First-principles data

Crystal	Space group	Case	Functional	Remark	top zone-centre optical mode [1/cm]	experiment
Hg3S2Te	P3m1	-	PET-OMAD-S (machine-learned potential)	without LO-TO splitting	272	-
Ca4PSbO	I4mm	-	MACE-MPA-0 (machine-learned potential)	without LO-TO splitting	375	-
ZrNCl	-	sheet, +1.5% uniaxial strain in its plane, at right angles to a shortest lattice vector, other dimensions held	DFT (r2SCAN)	without LO-TO splitting	674	-
GaScAu₂Se₄	P3̄m1, #164	-	SevenNet-0 (machine-learned potential)	without LO-TO splitting	251	-
HgMgNaNd	F$\bar{4}$3m	-	DFT-PBEsol	not the ground state; without LO-TO splitting	191	-
ordered Cd$_{0.5}$Hg$_{0.5}$S	P$\bar{4}$m2	+1% uniaxial strain along [110]	DFT-PBEsol	without LO-TO splitting	278	-
θ-TaN	P-6m2	-	SevenNet-l3i5 (machine-learned potential)	without LO-TO splitting	503	-
Pt2CuAl	P4/mmm	+2.4% uniaxial strain along [001]	EAM (force field)	doubtful: it relaxed to a cell whose proportions differ from the given one's by over 8%; without LO-TO splitting	297	-
CoCuTi$_2$	P4/mmm	-	DFT-PBE	without LO-TO splitting	275	-
ordered Sn$_{0.5}$Si$_{0.5}$C	P$\bar{4}$m2	on the lattice of TiSiC2	SevenNet-0 (machine-learned potential)	without LO-TO splitting	831	-
ScAl3C3	P63/mmc	-1% uniaxial strain along [0001]	DFT-PBEsol	without LO-TO splitting	805	-
α-Sn	Fd$\bar{3}$m	-	SevenNet-0 (machine-learned potential)	without LO-TO splitting	155	Sn (alpha-Sn, diamond structure, Fd-3m): highest zone-centre phonon = 197 cm⁻¹ (film, Raman spectroscopy)
C$_2$SiTi	P3m1	-	MACE-MPA-0 (machine-learned potential)	without LO-TO splitting	700	-
AlAsBN	R3m	-2.25% biaxial strain in the (0001) plane, other dimensions held	DFT-PBEsol	without LO-TO splitting	856	-
Re2Si	I4/mmm	-	DFT-PBE	without LO-TO splitting	329	-
Mo$_2$Nb	Fmmm	-	MACE-MPA-0 (machine-learned potential)	without LO-TO splitting	218	-